DFT results

Task: estimate the WC result for Ti3S2 (space group R32, #155).
Answer: calculated bandgap energy 0.00 eV

Task: estimate the r2SCAN result for PtNiGe (space group Amm2, #38).
Answer: ΔHf -0.33 eV/atom

Task: estimate the PBEsol result for Pb2MnFeO6 (space group P4/mmm).
Answer: density 9.241 g/cm3, avg. NN distance rNN 2.067 Å, unit-cell edge length a 3.818 Å, cell parameter along the c axis 7.658 Å and average of the 12 shortest interatomic distances from the Pb site 2.702 Å

Task: estimate the PBEsol result for TaW2Mo3N6 (space group P3m1, #156) (+1.5% (11-20) biaxial strain, out-of-plane dimension fixed).
Answer: mean density of states in a window of roughly ±0.4 eV centred on EF 0.709 states/eV per atom, strain energy 11.60 meV atom⁻¹ and average in-plane normal stress (+ tensile, − compressive) 10.30 GPa

Task: estimate the LDA result for RuSi2 (space group Fm-3m).
Answer: cell volume per atom 14.7 Å³ per atom

Q: What does PBEsol give for CeMg2Si2-type BaPd2As2?
A: The ΔHf is -0.78 eV/atom.

Task: estimate the GFN1-xTB (tight binding) result for Sn2GeSi (space group R3m) (+1.2% uniaxial strain along [11-20]).
Answer: strain energy 0.149 meV atom⁻¹ and σ (uniaxial, tension positive) 0.178 GPa

Q: What does PET-OMat-S (machine-learned potential) give for WPt (space group P4/mmm, #123) (uniaxial strain ∥ [110]: -1.5%) (remark: without LO-TO splitting)?
A: The ω_max(Γ) is 156 cm-1.

Q: What does PBEsol give for KLaCd2O4 (space group P4/mmm, #123) (uniaxial strain ∥ [100]: +1%)?
A: The mean density of states in a window of roughly ±0.2 eV centred on EF is 0.094 states/eV per atom, the strain energy is 0.502 meV atom⁻¹ and the σ (uniaxial, tension positive) is 1.104 GPa.

Task: estimate the MACE-MPA-0+D3(BJ) (machine-learned potential) result for InSc3N4 (space group Pmm2, #25) (under biaxial strain of +2% in the (001) plane).
Answer: cell volume per atom 13.7 Å³ per atom

Q: What does LDA give for MnSi (manganese monosilicide) (space group F-43m, #216)?
A: The net magnetic moment μ is 1.11 μB per atom.
When MnSi (phase not stated) is measured, the saturation moment per atom is 0.2 μB (spontaneous moment from magnetization).

Task: estimate the rev-vdW-DF2 result for Sn3As4 (space group Fd-3m, #227).
Answer: energy relative to the P63/m phase -26.35 meV atom⁻¹

Task: estimate the PBEsol result for TaNbMo2 (space group P2/m, #10) (remark: without LO-TO splitting).
Answer: ω_max(Γ) 243 cm-1

Q: What does LDA give for TiPtTe4 (space group P2/m, #10)?
A: The mean density of states in a window of roughly ±0.2 eV centred on EF is 0.631 states/eV per atom and the highest spin moment of any atom is 0.000 μB.

Q: What does PBE give for Ba3Ti2SnO9 (space group P4/mmm, #123) (remark: doubtful)?
A: The mh* (harmonic average over directions) is 1.391 mₑ.

Q: What does PBEsol give for Hg4SeSTe2 (space group P4/mmm, #123) (constrained to the Pb4SeSTe2 lattice)?
A: The mean density of states in a window of roughly ±0.2 eV centred on EF is 0.711 states/eV per atom.

Task: estimate the PBE result for Fe2CoPd (space group P-6m2, #187).
Answer: unit-cell edge length a 2.646 Å, cell parameter along the c axis 8.374 Å, density 9.059 g/cm3 and avg. NN distance rNN 2.531 Å

Q: What does r2SCAN give for Ti2CN (space group P-6m2, #187)?
A: The cell volume per atom is 11.6 Å³ per atom.

Task: estimate the PBEsol result for AlN (aluminum nitride) (space group P63/mmc, #194) (optimized from the NiAs prototype).
Answer: cell volume per atom 8.5 Å³ per atom
Measurements on AlN (P63mc) find a volume of 10.43 Å³/atom (diffraction).

Task: estimate the LDA result for Cd6S5Se (space group P3m1, #156).
Answer: ΔHf -0.64 eV/atom

Task: estimate the LDA result for NbSn2 (space group Fddd, #70) (uniaxial strain ∥ [001]: +1.2%).
Answer: calculated bandgap energy 0.00 eV
In experiments on unstrained NbSn2 (Fddd), the band gap is 0 eV (a metal, no gap).

Task: estimate the r2SCAN result for RbTe2Se6 (space group R-3m, #166).
Answer: mean density of states in a window of roughly ±0.4 eV centred on EF 0.473 states/eV per atom

Task: estimate the PBEsol result for Mg2ZnO3 (space group P-3m1) (+1% biaxial strain in the (11-20) plane, other dimensions held).
Answer: calculated minimum vertical band gap 2.957 eV

Q: What does MEAM (force field) give for MnFe4Co3 (space group Pm)?
A: The cell volume per atom is 11.6 Å³ per atom.